DFT results

ordered Ba₀.₆Sr₀.₄TiO₃ in C2/m; PBE+D3; E_form -3.20 eV atom⁻¹
Ca2InNbO6 in P21/c; r2SCAN0; E_form -2.93 eV atom⁻¹
orthorhombic V₂O₅ in Pmmn; r2SCAN0; mean atomic volume 12.7 Å3/atom; vs observed: volume 12.91 Å³/atom (diffraction)
B2 RuSc; SCAN; E_form -0.61 eV atom⁻¹; vs observed: formation enthalpy -89 kJ/mol (powder, direct synthesis calorimetry)
brucite Mg(OH)2 in P-3m1; vdW-DF3-opt2; mean atomic volume 8.0 Å3/atom; vs observed: volume 8.20 Å³/atom (diffraction)
SbAs in R3m, on the r2SCAN+rVV10 structure; HSE06 hybrid DFT; calculated band gap 0.00 eV; vs observed: band gap 0 eV (metallic, no gap)
Pb₂Nb₂O₁₅Se₄ in C2/c; DFT (PBEsol); length of lattice vector a 26.695 Å; lattice parameter b 7.027 Å; cell parameter along the c axis 7.661 Å; lattice angle β 93.97 °
herzenbergite (SnS); vdW-DF-cx; mean atomic volume 23.7 Å3/atom; vs observed: volume 24.31 Å³/atom (diffraction)
Zr₂Ba₃S₇ in P4₂/mnm, on the r2SCAN+rVV10 structure; G0W0 from r2SCAN, plus r2SCAN's shift by spin-orbit coupling; calculated band gap 1.89 eV; vs observed: band gap 1.28 eV (single crystal, 295 K, photoluminescence peak)
elpasolite BiAgCs₂Cl₆; r2SCANh; aggregate shear modulus 10.4 GPa; orientation-averaged Young's modulus 27.8 GPa; Poisson's ratio of a randomly oriented polycrystal 0.334; elastic stiffness coefficient c11 45.9 GPa; elastic stiffness coefficient c12 19.0 GPa; elastic stiffness coefficient c13 19.0 GPa; vs observed: C11 42.8 GPa (single crystal, 293 K, Brillouin light scattering), C12 21.2 GPa (single crystal, 293 K, Brillouin light scattering)
CrYO₄ in I4₁/amd; B3LYP; aggregate shear modulus 50.4 GPa; orientation-averaged Young's modulus 134 GPa; Poisson's ratio of a randomly oriented polycrystal 0.326; elastic stiffness coefficient c11 209 GPa; elastic stiffness coefficient c12 56.9 GPa; elastic stiffness coefficient c13 85.9 GPa
rock-salt CdO; DFT (PBEsol); E_form -1.08 eV atom⁻¹; vs observed: formation enthalpy -258.2 kJ/mol, or -1.338 eV/atom (fcc, 298 K)
szomolnokite (FeSO₄·H₂O) in C2/c; optB86b-vdW; spin contribution to the Fe magnetic moment 3.33 μB
TaKO₃ in Pm3̄m; HSE06 hybrid DFT; calculated direct gap E_g^dir 4.24 eV; vs observed: smallest direct gap 4.35 eV (single crystal, spectroscopic ellipsometry)
BIBO (BiB₃O₆); r2SCANh; length of lattice vector a 7.065 Å; lattice parameter b 5.084 Å; cell parameter along the c axis 6.531 Å; lattice angle β 105.33 °; vs observed: a = 7.116, b = 4.993, c = 6.508 Å (monoclinic, crystal structure from earlier work, on the paper's own axes)
chalcopyrite AgGaS2 in I-42d; HSE06+D3; mean atomic volume 20.9 Å3/atom; vs observed: volume 21.15 Å³/atom (diffraction)